Computed values

When the (100) surface of TiSe (Pnma) (16.0 Å film) is calculated with LDA (remark: doubtful: the cells may differ in a second way, such as a distortion that only some of them made, so their differences needn't come from the stated change), the electronic density of states near the Fermi level (within about 0.2 eV) is 0.851 states/eV per atom. When CdZrSb2 (P3m1) is calculated with TPSS, the calculated gap between the highest occupied and lowest unoccupied levels is 0.000 eV. We ran PBE on TiHf5C6 (100) (C2/m, no. 12) (4.8 Å thick film) (remark: doubtful: it includes the strain energy of another functional's geometry) and found that its γ_surf is 3.76 J m-2. When hexagonal ZnS (10-10) (13.0 Å thick film) is calculated with SevenNet-0 (machine-learned potential), the γ_surf is 0.43 J m-2. When the (11-20) surface of HfTiN2 (P-6m2) (7.6 Å film) is calculated with PBE, the electronic density of states near the Fermi level (within about 0.2 eV) is 0.604 states/eV per atom. We ran PBE0@PBE on a 2D sheet of Ga3AlTe2SeS and found that its calculated E_gap is 2.81 eV. We ran MACE-MPA-0 (machine-learned potential) on NbBiK2O6 (Fm-3m, no. 225) and found that its B0 is 122 GPa. We ran r2SCAN on the (100) surface of HfO2 (P42/nmc) (8.9 Å film) and found that its ionization energy is 5.29 eV. We ran PBEsol on ordered Cd0.5Zn0.5Se (11-20) (P3m1, no. 156) (10.3 Å thick film) and found that its γ_surf is 0.29 J m-2. When CoMnSeTe (11-20) (P3m1, no. 156) (8.0 Å thick film) is calculated with LDA (remark: doubtful), the net magnetization is 0.94 μB/atom. We ran PBE on NiCoGe2Si2 (R-3m, no. 166) (remark: doubtful: it includes the strain energy of another functional's geometry) and found that its formation energy is -0.27 eV atom⁻¹. Experimentally, NiB (Cmcm) has a volume of 8.02 Å³/atom (diffraction). When NiB (Cmcm, no. 63) is calculated with PBEsol, the cell volume per atom is 7.8 Å³ per atom. We ran PET-MAD-S 1.6 (machine-learned potential) on In4Ga2ScAlN8 (C2) and found that its formation energy is -0.62 eV atom⁻¹. We ran PBEsol on ordered SnS1.25Se0.75 (Cm, no. 8) and found that its formation energy is -0.39 eV atom⁻¹. We ran MS2 on C49 TiSi2 (Cmcm, no. 63) and found that its electronic density of states near the Fermi level (within about 0.4 eV) is 0.277 states/eV per atom. We ran PBE on PtGe2 (100) (Pnnm, no. 58) (14.6 Å thick film) and found that its electronic density of states near the Fermi level (within about 0.2 eV) is 0.435 states/eV per atom. When a neutral silicon self-interstitial (Si_i) in Si3CGe2 (P3m1, no. 156) (24-atom host supercell, chemical potentials taken from the elemental phases) is calculated with PBE (remark: doubtful: it includes the strain energy of another functional's geometry), the defect formation energy is 1.30 eV. When a bismuth dopant on a selenium site (Bi_Se) (next to 3 Sn) in PtSnSe4 (P-3m1, no. 164) (1 out of 16) is calculated with LDA (remark: doubtful: it includes the strain energy of another functional's geometry), the substitution energy is 1.23 eV. When a neutral Si-on-Ge antisite in zinc-blende SiGe (F-43m) (32-atom cell, Ge-rich) is calculated with SevenNet-l3i5 (machine-learned potential), the defect formation energy is -0.11 eV. We ran PBEsol on NiCo2Si6 (101) (I4/mmm, no. 139) (3.7 Å thick film) and found that its electronic density of states near the Fermi level (within about 0.2 eV) is 0.486 states/eV per atom. Measurements on Bi2Te3 (R-3m) find an electron affinity of 5.2 eV. We ran PBE+D3(BJ) on a 2D sheet of Bi2Te3 (R-3m, no. 166) (2 layers thick) and found that its conduction band minimum below the vacuum level is 4.41 eV. We ran PBEsol on ScIn3O6 (R3) and found that its calculated E_gap is 2.11 eV. When a neutral vacancy on the antimony sublattice (V_Sb) (next to 2 Al and 2 In) in Al2GaInSb4 (Pmm2, no. 25) (32-atom host supercell, chemical potentials taken from the elemental phases) is calculated with PBEsol, the defect formation energy is 2.53 eV. We ran PBEsol on an antimony dopant on a germanium site (Sb_Ge) (site 1 of 12) in Ge3C (Cm, no. 8) (1 out of 36) (remark: doubtful: it relaxed to a cell whose proportions differ from the given one's by over 8%) and found that its substitution energy is 0.69 eV. We ran PET-OMAD-S (machine-learned potential) on VTiSi4 (010) (Amm2, no. 38) (8.7 Å thick film) and found that its γ_surf is 2.00 J m-2. We ran PBEsol on a neutral bismuth self-interstitial (Bi_i) in CuAu-type BiNa (Bi-rich limit, 32-atom supercell) and found that its defect formation energy is 1.99 eV. Experimentally, bulk Ru (P63/mmc) has a band gap of 0 eV (a metal, no gap). We ran PBE on hcp Ru (0001) (8.5 Å thick film) and found that its calculated E_gap is 0.00 eV. We ran PBEsol on MgSb2 (010) (P21/m, no. 11) (8.1 Å thick film) and found that its ionization energy is 4.51 eV. When WS2 (P63/mmc) is measured, the band gap is 1.4 eV (2H, bulk, indirect). We ran rev-vdW-DF2 on 2H-WS2 (P63/mmc) and found that its calculated E_gap is 0.96 eV. When Hg2Cd3SeTe4 (100) (I-4m2, no. 119) (9.3 Å thick film) is calculated with PBE, the ionization energy is 5.16 eV. When SiO2 (amorphous) is measured, the mean surface energy is 0.259 J/m² (296 K, heat of solution). When a (100)-oriented surface of stishovite (SiO2) (P42/mnm, no. 136) (6.4 Å thick film) is calculated with SevenNet-0 (machine-learned potential), the γ_surf is 1.07 J m-2. When wurtzite BP (11-20) (4.8 Å thick film) is calculated with PBE, the ionization energy is 5.75 eV.